Computed values

compound  symmetry  case  experimental value  theory  remark  result
AlSCl  No. 156  uniaxially strained by +1.5% along [1-100]  -  PET-OMAD-S+D3(BJ) (machine-learned potential)  -  lowest optical phonon frequency at Γ (imaginary shown as negative) 66.43 1/cm
cobalt nickel silicide (Co3NiSi8)  No. 221  +3% biaxial strain parallel to (110)  -  r2SCAN+rVV10  -  density of states within about 0.4 eV of the Fermi energy 0.285 states/eV per atom; E(ε) − E(0) 21.13 meV per atom; direction-averaged in-plane stress σip (positive for tension) 8.586 GPa
V-Ag-Cu compound V3AgCu  No. 107  -  -  PBEsol  -  ρλ figure of merit for basal-plane transport 9.034 10⁻¹⁶ Ω m²; c-axis resistivity–mean free path product 13.22 10⁻¹⁶ Ω m²; Poisson's ratio (Hill) 0.342; polycrystalline longitudinal sound velocity 5.657 km s⁻¹; transverse elastic wave velocity in the polycrystal 2.770 km s⁻¹; Debye temperature from elastic constants 390.2 K
barium strontium aluminum arsenide (Ba2SrAl2As4)  No. 12  -  -  AM05  doubtful: it includes the strain energy of another functional's geometry  ΔEf -0.91 eV per atom
GeSn  No. 51  -  -  PET-OMAD-S (machine-learned potential)  -  Debye temperature from elastic constants 220.8 K
In4AlPAs4  No. 44  -  -  r2SCAN+rVV10  -  atomic volume 26.4 Å³/atom
Hf-Cu-Zn compound HfCuZn6  No. 123  -  -  r2SCAN  -  density of states within about 0.2 eV of the Fermi energy 0.266 states/eV per atom
W-Pt compound WPt5  No. 189  uniaxially strained by +3% along [1-100]  -  r2SCAN+SOC  -  atomic volume 15.4 Å³/atom
Si  No. 12  under an applied pressure of 0.5 GPa  -  r2SCAN  -  distance from Si to its farthest first-shell neighbor 2.409 Å; volume change -0.558 %
barium strontium iron oxide (BaSr2FeO5)  No. 71  -  -  r2SCAN+rVV10  -  magnetization M 0.30 Bohr magnetons per atom
yttrium titanium tin germanide (Y4Ti4Sn3Ge)  No. 107  -  -  LDA  -  density of states within about 0.4 eV of the Fermi energy 1.150 states/eV per atom; largest single-site spin moment (m_max) 0.000 μ_B
nickel boride (NiB)  No. 141  -  -  HSE06  -  density of states within about 0.2 eV of the Fermi energy 0.412 states/eV per atom
Ta-Pt compound Ta4Pt  No. 87  -  -  HSE06  -  atomic volume 17.4 Å³/atom
2H-VS2  No. 194  -  -  BEEF-vdW  -  density of states within about 0.2 eV of the Fermi energy 0.334 states/eV per atom; electron spin polarization in an energy window around EF -67.47 %; largest single-site spin moment (m_max) 0.923 μ_B
Na2AuCuTe2  P-6m2  -  -  MACE-MPA-0 (machine-learned potential)  -  ΔEf -0.52 eV per atom
strontium calcium iridium germanide (SrCaIr4Ge4)  No. 65  biaxially strained by +1.5% in the (001) plane, cell otherwise fixed  -  optB88-vdW  -  density of states within about 0.2 eV of the Fermi energy 0.281 states/eV per atom; E(ε) − E(0) 6.522 meV per atom; direction-averaged in-plane stress σip (positive for tension) 3.445 GPa
Pb5S4Se  No. 160  -  -  r2SCAN  -  electron effective mass m* 0.64 m_e
Y-Hf-Ir-Al compound YHfIr2Al  No. 119  -  -  HSE06  -  atomic volume 19.6 Å³/atom
rubidium beryllium fluoride (RbBe2F5)  No. 5  under +4.5% shear between [010] and [100]  unstrained RbBe2F5 (phase not stated): refractive index = 1.332 (mean index)  PBEsol  -  lowest optical phonon frequency at Γ (imaginary shown as negative) 47.07 1/cm; mean electronic dielectric constant ε∞ 1.883; directionally averaged long-wavelength refractive index 1.372
MgBiSbF8  No. 8  -  -  r2SCAN+D4+SOC  doubtful  hole effective mass (harmonic mean over directions) 2.289 m_e
CuAgHgSnS4  I-4  +2.25% biaxial strain in the (001) plane, other dimensions held  -  HSE06  -  computed smallest direct gap 0.784 eV; E(ε) − E(0) 8.786 meV per atom; direction-averaged in-plane stress σip (positive for tension) 2.757 GPa
Sc3Zn2Cd  P4/mmm  on the lattice of Sc3Zn2In  -  HSE06  -  density of states within about 0.2 eV of the Fermi energy 0.624 states/eV per atom
chalcopyrite AgAlSe2  I-42d  -  -  LDA  -  ΔEf -0.57 eV per atom
Zr-Fe-Rh-Ga compound ZrFeRhGa  No. 216  -  -  MS-PBEl  -  atomic volume 14.6 Å³/atom
lithium zinc nitride (LiZnN)  No. 216  -  volume = 9.67 Å³/atom (diffraction)  PBEsol  -  atomic volume 9.6 Å³/atom
Ta-Ni-Cu compound TaNi4Cu  No. 216  -  -  PBEsol  -  B0 236 GPa
calcium tin oxide (Ca6SnO8)  No. 225  under an applied pressure of 4.5 GPa  -  PBEsol  without LO-TO splitting  highest Γ-point phonon frequency 533 1/cm
sodium lead cadmium chloride (Na2PbCdCl6)  No. 146  uniaxially strained by +1% along [1-100]  -  GW (G₀W₀@HSE06)  -  computed electronic band gap 5.88 eV
LuTaN2O  Pmc21  -  -  AM05  -  atomic volume 12.3 Å³/atom
calcium hafnium oxide (CaHfO3)  No. 148  -  -  MACE-MPA-0 (machine-learned potential)  -  atomic volume 13.8 Å³/atom
copper indium gallium sulfide (Cu2InGaS4)  No. 82  under +5.4% shear between [001] and [110]  -  HISS  -  lowest optical phonon frequency at Γ (imaginary shown as negative) 78.23 1/cm
strontium tin oxide (Sr2SnO4)  No. 64  -1% biaxial strain parallel to (100)  unstrained Sr2SnO4 (Cmce): optical gap = 4.6 eV (roughly, at an unstated temperature, by optical absorption)  HSE06  -  computed electronic band gap 4.79 eV